DFT results

crystal & symmetry & system & method & remark & result & experiment \\
\hline
RuSi4Zr4 & C2/m, monoclinic & - & vdW-DF2 & - & density of states within about 0.2 eV of the Fermi level 0.503 states/eV per atom & - \\
Al4NbPt2Ta2 & C222, orthorhombic & at p = 4 GPa & r²SCAN & - & density of states within about 0.2 eV of the Fermi level 0.762 states/eV per atom & - \\
Co2Mo3Pt3 & Pmm2, orthorhombic & sheared by +1.5% between the [001] and [100] axes & BLYP & - & density of states within about 0.2 eV of the Fermi level 0.998 states/eV per atom; spin polarisation near the Fermi level -20.11 %; largest spin moment on one atom 1.353 μB & - \\
GeLaMn & P4/nmm, tetragonal & +1% [001] uniaxial strain & BEEF-vdW & - & density of states within about 0.2 eV of the Fermi level 0.850 states/eV per atom; spin polarisation near the Fermi level -67.78 %; largest spin moment on one atom 2.215 μB; energy relative to the unstrained cell 0.116 meV/atom; uniaxial stress, positive in tension 0.302 GPa & unstrained GeLaMn (P4/nmm): ordered moment = 3.58 μB (for Mn, 2 K, neutron powder diffraction) \\
V2WMn2 & R-3m & - & r²SCAN+SOC & - & density of states within about 0.2 eV of the Fermi level 0.833 states/eV per atom & - \\
Rh2CoSi & I4/mmm & - & MVS & - & density of states within about 0.2 eV of the Fermi level 0.856 states/eV per atom; mean Fermi velocity 2.929 10⁵ m/s; spin polarisation near the Fermi level -66.01 %; largest spin moment on one atom 2.036 μB & - \\
O2SbTi3 & P-3m1, trigonal & - & WC & - & density of states within about 0.2 eV of the Fermi level 0.840 states/eV per atom & - \\
Co6FePd & Cmmm, orthorhombic & - & AM05 & - & density of states within about 0.2 eV of the Fermi level 1.056 states/eV per atom; spin polarisation near the Fermi level -70.60 %; largest spin moment on one atom 2.635 μB & - \\
GaAlNBi & Pmn21 & +3.6% biaxial strain in the (010) plane & rev-vdW-DF2 & - & density of states within about 0.2 eV of the Fermi level 0.291 states/eV per atom; mean in-plane stress, positive in tension 4.651 GPa & - \\
Al4GaSiY2 & Amm2, orthorhombic & (001)-plane biaxial strain: +1.5% & OFR2 & - & density of states within about 0.2 eV of the Fermi level 0.243 states/eV per atom & - \\
AgAuCoPtSn4 & Cm, monoclinic & - & r²SCAN & - & density of states within about 0.2 eV of the Fermi level 0.492 states/eV per atom & - \\
NbNi5Pd3 & Imm2 & on the lattice of NbPd3Au5 & r²SCAN & doubtful: the average over energy may be far from the value at the Fermi level itself, and can even change the other way & density of states within about 0.2 eV of the Fermi level 0.926 states/eV per atom & - \\
AgGaNiPd & Pmmm, orthorhombic & - & r²SCAN & - & density of states within about 0.2 eV of the Fermi level 0.271 states/eV per atom & - \\
Mo3Ti & Immm, orthorhombic & - & GGA-PBEsol & - & density of states within about 0.2 eV of the Fermi level 0.655 states/eV per atom; mean Fermi velocity 5.246 10⁵ m/s & - \\
Al4Co2Fe & I4/mmm, tetragonal & - & SCAN & doubtful & density of states within about 0.2 eV of the Fermi level 0.254 states/eV per atom; spin polarisation near the Fermi level -12.01 %; largest spin moment on one atom 1.178 μB & - \\
AuCoSn6 & R-3, rhombohedral & - & rSCAN & - & density of states within about 0.2 eV of the Fermi level 0.506 states/eV per atom & - \\